Calculated properties

ScNbO$_4$ (P$\bar{4}$m2, No. 115)
functional: GW (G₀W₀@PBE)
calculated band gap: 2.94 eV
experiment: ScNbO4 (monoclinic wolframite-type, P2/c): band gap 4.8 eV (powder, UV-vis diffuse reflectance)

2H-MoTe$_2$, (0001) plane strained biaxially by +1%
functional: r²SCAN+rVV10
calculated band gap: 0.76 eV
experiment: unstrained MoTe2 (2H hexagonal, P63/mmc): band gap 0.83 eV

ordered Sn$_{0.25}$Ge$_{0.375}$Si$_{0.375}$ (R3m, No. 160)
functional: GGA-PBE
calculated band gap: 0.00 eV

ordered Ta$_{0.75}$Nb$_{0.25}$Co$_2$ (R3m, No. 160), in the ferromagnetic phase
functional: RPBE
net moment: 0.22 μB per atom